Computed values

compound  space group  system  measured  functional  remark  result
tetragonal TaPt  P4/mmm  (101) face, film thickness 4.6 Å  -  MACE-MPA-0 (machine-learned potential)  -  surface energy per unit area 1.85 J m⁻²
Cu2Sb-type MnAlGe  -  -  a = 3.914 Å  GGA-PBEsol  -  unit-cell parameter a 3.848 angstrom; lattice parameter c 5.827 angstrom
MgPt2Zn2Ga2  R-3m  (11-20) surface, 6.5 Å film  -  BEEF-vdW  doubtful: it includes the strain energy of another functional's geometry  surface energy per unit area 0.92 J m⁻²
trigonal SrAu₂AgAl₂  P3̄m1  -  -  r²SCAN  -  electronic DOS in a window of about ±0.2 eV centered on the Fermi energy 0.323 states/eV per atom
monoclinic Pt₃Cu  C2/m  neutral N in an interstitial position (Nᵢ), supercell size: 36 atoms  -  r²SCAN  -  electronic DOS in a window of about ±0.4 eV centered on the Fermi energy 0.891 states/eV per atom
monoclinic Cd₅Hg₂Te₇  Cm  As-for-Te substitution (As_Te) (site 3 of 7), substitution level 1/21  -  r²SCAN+D3(BJ)  doubtful: it includes the strain energy of another functional's geometry  substitutional energy 1.38 eV
Zr4V3N7  R3m  S substituting for N (site 7 of 7), 4.76% S  -  GGA-PBEsol  -  spin polarization near the Fermi level 0.94 %; total magnetic moment per cell 0.212 μB; highest spin moment of any atom 0.686 μB
monoclinic Zr₅Ru  C2/m  -  -  r²SCAN  -  unit-cell parameter a 11.01 angstrom; unit-cell edge length b 3.318 angstrom; lattice parameter c 7.393 angstrom
monoclinic Ga₄P₂AsSb  Pm  -  -  r²SCAN  -  unit-cell parameter a 6.955 angstrom; unit-cell edge length b 4.017 angstrom; lattice parameter c 6.965 angstrom
cubic IrGe₂  Fm3̄m  (110) face, film thickness 4.2 Å  -  HSE  doubtful: it includes the strain energy of another functional's geometry  surface energy per unit area 1.11 J m⁻²
hexagonal NbCuSe₂  P6₃mc  neutral interstitial Cu (Cuᵢ), 32-atom supercell, referenced to the pure elements  -  HSE  doubtful: it includes the strain energy of another functional's geometry  ΔEf 1.62 eV
trigonal Hf₂TiV₂S₁₀  P3̄m1  neutral S vacancy (Vac_S) (site 2 of 5), 45-atom supercell, referenced to the pure elements  -  HSE  doubtful: it includes the strain energy of another functional's geometry  ΔEf 1.84 eV
trigonal CaMgPt₂Al₂  P3̄m1  -  -  BEEF-vdW  doubtful  electronic DOS in a window of about ±0.4 eV centered on the Fermi energy 0.383 states/eV per atom
tetragonal Co₂B  I4/mcm  -  saturation moment per atom = 0.507 μB (Al2Cu type, bulk magnetic measurements)  r²SCAN  -  net magnetic moment μ 0.88 Bohr magnetons per atom
tetragonal LaPtPdAl₂  P4/nmm  (100) face, film thickness 6.5 Å  -  r²SCAN  -  electronic DOS in a window of about ±0.2 eV centered on the Fermi energy 0.572 states/eV per atom
tetragonal In₂GaP₂Sb  I4̄m2  (100) face, film thickness 8.4 Å  -  HISS  -  ionization potential 5.10 eV